InSbSe (P-3m1) / r²SCAN+rVV10 / density 5.53 g/cm³ / energy above competing phases 27 meV/atom / cohesive energy 3.11 eV/atom
Ba$_{2}$ZnWO$_{6}$ (barium zinc tungstate) (Fm-3m) / r2SCAN meta-GGA / volume 13.4 Å³/atom; vs observed: volume 13.37 Å³/atom (diffraction)